{"formula": "rutile-type MgH2", "xc": "GGA-PBEsol", "bulk modulus [GPa]": 52, "lab value": "bulk modulus = 43 GPa (give or take 2, at room temperature)"}
{"formula": "NaI", "sg": "Fm-3m", "xc": "GGA-PBE", "bulk modulus [GPa]": 15, "lab value": "bulk modulus = 15.1 GPa (piston volume)"}
{"formula": "tetragonal IrCuAl2", "sg": "#123", "xc": "GGA-PBEsol", "bulk modulus [GPa]": 180}
{"formula": "cubic Rb3AgCl4", "sg": "#221", "xc": "GGA-PBEsol", "bulk modulus [GPa]": 21}
{"formula": "NaCl-type RbBr", "xc": "GGA-PBE", "bulk modulus [GPa]": 12, "lab value": "bulk modulus = 13.4 GPa (NaCl structure)"}
{"formula": "cubic Y2ZnCu", "sg": "#225", "xc": "PET-OMAD-S (machine-learned potential)", "bulk modulus [GPa]": 67}
{"formula": "hexagonal NaNbS2", "sg": "#194", "xc": "PET-OMAD-S (machine-learned potential)", "bulk modulus [GPa]": 77}
{"formula": "fluorite-type LuH2", "xc": "PET-OMat-S (machine-learned potential)", "bulk modulus [GPa]": 88}
{"formula": "cubic BeTe", "sg": "#216", "case": "biaxially strained by -1.6% in the (001) plane", "xc": "GGA-PBEsol", "bulk modulus [GPa]": 66, "lab value": "unstrained BeTe (F-43m): bulk modulus = 66.8 GPa"}
{"formula": "orthorhombic Al2BP3", "sg": "#44", "xc": "GGA-PBEsol", "bulk modulus [GPa]": 104}
{"formula": "cubic ordered Rb0.5K0.5MgF3", "sg": "#225", "xc": "PET-OMAD-S (machine-learned potential)", "bulk modulus [GPa]": 73}
{"formula": "cubic IrRh3Al4", "sg": "#229", "xc": "GGA-PBEsol", "bulk modulus [GPa]": 222}
{"formula": "trigonal VNbC", "sg": "#156", "case": "keeping the TaNbC lattice", "xc": "r²SCAN", "bulk modulus [GPa]": 128}
{"formula": "TiSiC2", "sg": "P-4m2", "xc": "LDA", "bulk modulus [GPa]": 201}
{"formula": "tetragonal B3N2P", "sg": "#119", "xc": "GGA-PBEsol", "bulk modulus [GPa]": 274}
{"formula": "B2 GaRu", "sg": "Pm-3m", "xc": "GGA-PBEsol", "bulk modulus [GPa]": 228}